Simulation summary

We ran r2SCAN+D3(BJ) on gamma-indium monoselenide (at 4.5 GPa) and found that its average volume per atom is 26.4 Å3/atom.
We ran r2SCAN on tetragonal TiNi₂Si₂ (titanium nickel silicide) (I4/mmm) (at 10 GPa) and found that its average volume per atom is 12.1 Å3/atom.
We ran r2SCAN on tetragonal intermetallic NbCo₂Cu (P4/mmm) and found that its average volume per atom is 12.1 Å3/atom.
We ran r2SCAN+D3(BJ) on AsP3Te6 (Cm) and found that its average volume per atom is 27.7 Å3/atom.
We ran HSE12s on tetragonal Au₄ZrS₄ (gold zirconium sulfide) (I4̄2m) and found that its average volume per atom is 22.8 Å3/atom.
We ran optB88-vdW on Pb4CdTe5 (I4/mmm) and found that its average volume per atom is 35.2 Å3/atom.
When MnCoPtNi (Pmmm) (+1.5% biaxial strain in the (001) plane) is calculated with PBEsol, the average volume per atom is 12.1 Å3/atom.
We ran r2SCAN on CaMgLuWO6 (Cm) and found that its average volume per atom is 12.2 Å3/atom.
We ran PET-OMAD-S (machine-learned potential) on trigonal RbNaPdC₂ (rubidium sodium palladium carbide) (P3m1) and found that its average volume per atom is 22.8 Å3/atom.
We ran PET-OMat-S (machine-learned potential) on rhombohedral CdZn₃O₄ (cadmium zinc oxide) (R3m) and found that its average volume per atom is 13.4 Å3/atom.
We ran r2SCAN on hexagonal CoB (cobalt monoboride) (P6̄m2) and found that its average volume per atom is 8.2 Å3/atom. As measured, CoB (Pnma) has a volume of 7.86 Å³/atom (diffraction).
When tetragonal TiGeO₄ (I4̄m2) (-1% biaxial strain in the (001) plane) is calculated with SCAN+rVV10, the average volume per atom is 10.9 Å3/atom.
When tetragonal LaRuSi (lanthanum ruthenium silicide) (P4/nmm) is calculated with vdW-DF-cx, the average volume per atom is 21.0 Å3/atom. In experiments on LaRuSi (P4/nmm), the volume is 20.92 Å³/atom (diffraction).
We ran HSE06 on cubic intermetallic YScCu₂ (Fm3̄m) and found that its average volume per atom is 19.4 Å3/atom.
When tetragonal intermetallic Sr₂CaLaIr (P4/mmm) is calculated with BLYP, the average volume per atom is 40.6 Å3/atom.
When Cu3Au-type ScIr₃ is calculated with PET-OMAD-S (machine-learned potential), the average volume per atom is 14.8 Å3/atom.
We ran r2SCAN on orthorhombic LiCrO₂ (lithium chromium oxide) (Cmcm) and found that its average volume per atom is 8.9 Å3/atom. Measurements on LiCrO2 (R-3m) find a volume of 8.76 Å³/atom (diffraction).
We ran HSE06 on tetragonal Ni₆AlSi (nickel aluminum silicide) (P4/mmm) (remark: doubtful) and found that its average volume per atom is 10.9 Å3/atom.
We ran PBEsol on rhombohedral Ga₃AlBSb₅ (R3m) and found that its average volume per atom is 26.5 Å3/atom.
We ran MACE-MPA-0 (machine-learned potential) on Y3Ag4InSe8 (C2/m) and found that its average volume per atom is 31.0 Å3/atom.
When hexagonal HfZrB₄ (hafnium zirconium boride) (P6/mmm) is calculated with LDA, the average volume per atom is 9.7 Å3/atom.
We ran GFN1-xTB (tight binding) on tetragonal Ag₂CdI₄ (silver cadmium iodide) (P4̄2m) and found that its average volume per atom is 38.4 Å3/atom.
We ran PBEsol on Ni2AgIn (P4/mmm) and found that its average volume per atom is 14.1 Å3/atom.
When tetragonal intermetallic Ta₃Nb₄ (I4/mmm) (-0.75% biaxial strain in the (110) plane) is calculated with r2SCAN, the average volume per atom is 17.9 Å3/atom.